Calculated properties

Compound & Symmetry & Case & Method & Remark & Result & expt. \\
\hline
tetragonal Sr$_2$CuCrO$_3$S & P4/nmm & (100) slab, d$_{slab}$ = 3.9 Å & r2SCAN+rVV10 & - & ionization potential 1.78 eV & - \\
orthorhombic Sc$_4$BiTe$_3$ & Cmmm & - & PBEsol & - & density of states N(E) averaged over approximately E$_F$ ± 0.4 eV 0.649 states/eV per atom & - \\
defect wurtzite HC$_2$N$_3$ & - & (110) slab, d$_{slab}$ = 3.9 Å & PBEsol & - & surface energy 0.43 J m⁻² & - \\
Pt5NiGe3 & Cm & neutral Ge-on-Pt antisite (site 3 of 3), 27-atom cell, from the pure elements & r2SCAN & - & defect formation energy 2.12 eV & - \\
trigonal NbVC & P3m1 & phosphorus-on-carbon substitution (P$_\text{C}$) (next to 6 V), substituted fraction x = 1/12 & HSE06 & - & energy of substitution 0.76 eV & - \\
tetragonal ZrFe$_4$Si$_2$ & P4$_2$/mnm & - & MS-PBEl & doubtful: it includes the strain energy of another functional's geometry & formation energy from the elements -0.41 eV atom⁻¹ & - \\
monoclinic In$_8$P$_4$As$_3$Sb & Cm & neutral indium vacancy (V$_\text{In}$) (site 6 of 8), 32-atom simulation cell & HSE06 & doubtful: the run may have ended in a false, metastable or unconverged electronic or spin state & calculated widest band gap in the vicinity of the Fermi level 0.484 eV; calculated occupied-unoccupied gap 0.000 eV & - \\
tetragonal Co$_2$AgCu & I4/mmm & (100) slab, d$_{slab}$ = 8.9 Å & LDA & doubtful: it includes the strain energy of another functional's geometry & surface energy 2.06 J m⁻² & - \\
tetragonal Ca$_3$Ag$_2$Zn & P4/mmm & (101) slab, d$_{slab}$ = 6.9 Å & r2SCAN+SOC & doubtful & density of states N(E) averaged over approximately E$_F$ ± 0.2 eV 0.660 states/eV per atom & - \\
MgAg12Sn3 & P4/mmm & neutral Ag vacancy (site 4 of 5), 32-atom cell, from the pure elements & r2SCAN-L & doubtful: it includes the strain energy of another functional's geometry & defect formation energy 0.54 eV & - \\
monoclinic Zn$_3$Al$_2$Si$_3$N$_8$ & Pm & - & HSE12s & - & density of states N(E) averaged over approximately E$_F$ ± 0.4 eV 0.052 states/eV per atom & - \\
Hf2TiSnTe8 & P2/m & - & rev-vdW-DF2 & - & cell volume per atom 30.1 Å³/atom & - \\
trigonal Co$_2$NiSi$_3$ & P$\bar{3}$m1 & (11$\bar{2}$0) slab, d$_{slab}$ = 7.8 Å & r2SCAN & - & mean distance to the closest neighbouring atom 2.323 angstrom; slab thickness between the outermost nuclei 5.997 angstrom; min. internuclear distance 2.273 angstrom & - \\
rhombohedral Ti$_3$MoC$_3$N & R3m & - & PBEsol & without LO-TO splitting & highest optical phonon frequency at Γ 710 cm-1 & - \\
La$_3$Ti$_2$N$_6$ & - & (101)-cut slab, around 8 Å in thickness, indices relative to the ordered structure's axes, outermost Ti exchanged for Zr & r2SCAN & - & work function φ 3.92 eV & - \\
Sr3Cu9Al2 & C2/m & Fe substituting for Cu (4-fold site), 1 in 18 & r2SCAN & doubtful & total spin moment per cell 2.224 μ_B & - \\
monoclinic Pb$_7$Se$_4$Te$_3$ & Cm & - & HSE06 & - & calculated widest band gap in the vicinity of the Fermi level 0.809 eV; calculated occupied-unoccupied gap 0.809 eV & - \\
orthorhombic Fe$_5$Co$_6$Al & Immm & (001) slab, d$_{slab}$ = 6.0 Å & PBEsol & - & calculated bandgap energy 0.00 eV & - \\
monoclinic AgCu$_4$F$_8$ & C2/m & neutral fluorine vacancy (V$_\text{F}$) (site 1 of 3), 26-atom simulation cell & BEEF-vdW & - & total spin moment per cell 4.7 μ_B; maximum atom-resolved spin moment 0.662 μ_B & - \\
monoclinic Fe$_2$Sc$_4$Si$_3$Ge & Cm & - & PBEsol & - & density of states N(E) averaged over approximately E$_F$ ± 0.4 eV 0.720 states/eV per atom; mixing enthalpy with respect to Immm FeSc$_2$Si$_2$ and Immm FeSc$_2$Ge$_2$ 2.496 meV atom⁻¹ & - \\
orthorhombic RhGeTe & Pbca & - & r2SCAN & - & cell volume per atom 19.9 Å³/atom & - \\
monoclinic Ga$_2$Al$_3$BSb$_2$As$_4$ & Cm & - & r2SCAN & - & calculated bandgap energy 0.00 eV & - \\
triclinic TaMo$_3$S$_4$Se$_4$ & P1 & arsenic-on-selenium substitution (As$_\text{Se}$) (site 3 of 4), substituted fraction x = 1/8 & LDA & - & density of states N(E) averaged over approximately E$_F$ ± 0.4 eV 0.441 states/eV per atom & - \\
hexagonal Zr$_2$TiN & P6$_3$/mmc & - & HSE06 & - & density of states N(E) averaged over approximately E$_F$ ± 0.2 eV 0.460 states/eV per atom & - \\
trigonal MgCd$_2$SeTe$_2$ & P3m1 & antimony-on-tellurium substitution (Sb$_\text{Te}$) (site 4 of 4), substituted fraction x = 1/12 & HSE12 & - & calculated occupied-unoccupied gap 0.000 eV & - \\
VMo4Si10 & I4/mmm & - & HSE06 & - & formation energy from the elements -0.53 eV atom⁻¹ & - \\
tetragonal TaV$_2$W$_3$ & P4/mmm & rhenium-on-tungsten substitution (Re$_\text{W}$) (next to 8 V and 6 W), substituted fraction x = 1/12 & r2SCAN-L & doubtful: it includes the strain energy of another functional's geometry & energy of substitution -0.78 eV & - \\
Rh3Ni & Pm-3m & - & GAM & - & density of states N(E) averaged over approximately E$_F$ ± 0.4 eV 1.297 states/eV per atom; spin polarization around the Fermi energy -25.45 %; maximum atom-resolved spin moment 0.929 μ_B & - \\
orthorhombic CsRbMg$_4$Hg$_4$As$_6$ & Fmmm & - & LAK & - & calculated bandgap energy 0.39 eV & - \\
monoclinic SnSSe & C2/m & - & HSEsol & - & calculated bandgap energy 1.51 eV & SnSSe (alloy, P-3m1): band gap = 1.59 eV (nanostructure, diffuse reflectance) \\
monoclinic Mg$_3$Cd$_3$S$_4$Te$_2$ & Cm & indium-on-magnesium substitution (In$_\text{Mg}$) (site 1 of 3), substituted fraction x = 1/9 & r2SCAN & - & a-axis lattice constant 15.72 angstrom; length of lattice vector b 4.288 angstrom; length of lattice vector c 10.16 angstrom; mean distance between the dopant and its 4 nearest neighbours 2.745 angstrom; relative variation of the volume per atom 1.418 % & - \\
CoRh3Pt2Al8 & Cm & - & SevenNet-l3i5 (machine-learned potential) & - & mixing enthalpy with respect to R$\bar{3}$m Co$_2$PtAl$_4$ and R$\bar{3}$m Rh$_2$PtAl$_4$ -1.752 meV atom⁻¹ & - \\